Calculated properties

Within HSE06+D3, Sc$_2$TeSe$_2$ [R$\bar{3}$m] is found to have a computed VBM–CBM gap of 1.6 eV.
K3PO4 [P213] was studied in r2SCAN, where its computed VBM–CBM gap equals 5.0 eV.
Cu(BF$_4$)F$_2$ [C2/m] was studied in r2SCAN+rVV10, where its computed VBM–CBM gap equals 1.2 eV.
NaLi$_2$AlS$_3$ [Pnma] was studied in HSE06+D3, where its computed VBM–CBM gap equals 4.9 eV.
Li3GaN2 [Ia-3] was studied in HSE06, where its computed VBM–CBM gap equals 3.7 eV. Experimentally, it has an optical gap of 4.15 eV (Li3AlN2 type, 298 K, optical absorbance and photoacoustic).
Within G0W0 with spin-orbit coupling, InGa3(BO3)4 [P21/c] is found to have a computed VBM–CBM gap of 6.9 eV.
Tl$_7$Ru$_8$O$_{28}$ [R$\bar{3}$m] was studied in r2SCAN, where its computed VBM–CBM gap equals 0.0 eV.
Sc$_4$C$_2$SbHF [R3m] was studied in r2SCAN, where its computed VBM–CBM gap equals 0.0 eV.
Li$_2$AgSbS$_4$ [I$\bar{4}$2m] was studied in HSE06, where its computed VBM–CBM gap equals 2.5 eV.
Within r2SCAN, LuHf$_2$Pt$_3$Sn$_2$Bi [I$\bar{4}$m2] is found to have a computed VBM–CBM gap of 0.5 eV.
ordered CdSnSb$_{0.5}$As$_{1.5}$ [C2] was studied in r2SCAN+rVV10, where its computed VBM–CBM gap equals 0.0 eV.
PuO$_2$(SO$_4$) [C2/c] was studied in r2SCAN+rVV10, where its computed VBM–CBM gap equals 1.8 eV.
P$_2$O$_3$ [P2$_1$/c] was studied in HSE06, where its computed VBM–CBM gap equals 5.0 eV.
ScAl$_3$C$_3$ [P6$_3$/mmc] was studied in DD-RSH-CAM, where its computed VBM–CBM gap equals 0.8 eV.
Within DD-r2SCANH with spin-orbit coupling, GaAsO$_4$ [P$\bar{4}$2$_1$m] is found to have a computed VBM–CBM gap of 3.7 eV.
Within DD-r2SCANH, KCrO$_3$F [P1] is found to have a computed VBM–CBM gap of 6.7 eV.
ZnAl$_2$SiN$_4$ [Pmn2$_1$] was studied in DD-r2SCANH with spin-orbit coupling, where its computed VBM–CBM gap equals 6.1 eV.
Within HSE06, ordered Ga$_{0.5}$Al$_{0.5}$Sb [P$\bar{4}$m2] is found to have a computed VBM–CBM gap of 1.1 eV.
CaBi$_2$O$_6$ [P$\bar{3}$1m] was studied in HSE06, where its computed VBM–CBM gap equals 2.8 eV.
V$_2$O$_5$ [P4/n] was studied in HSE06, where its computed VBM–CBM gap equals 2.6 eV. Experimentally, V2O5 (layered bulk V2O5, Pmmn) has an optical gap of 2.35 eV (optical measurement from earlier literature).
Within r2SCAN, SrIrGa$_4$ [Pmma] is found to have a computed VBM–CBM gap of 0.0 eV.
Within HSE06, ordered Mg$_{0.8}$Zn$_{0.2}$O [C2/m] is found to have a computed VBM–CBM gap of 5.5 eV.
Be3WN4 [P-43m] was studied in HSE06, where its computed VBM–CBM gap equals 4.5 eV.
ZrSi$_2$O$_6$ [C2/c] was studied in HSE06, where its computed VBM–CBM gap equals 6.8 eV.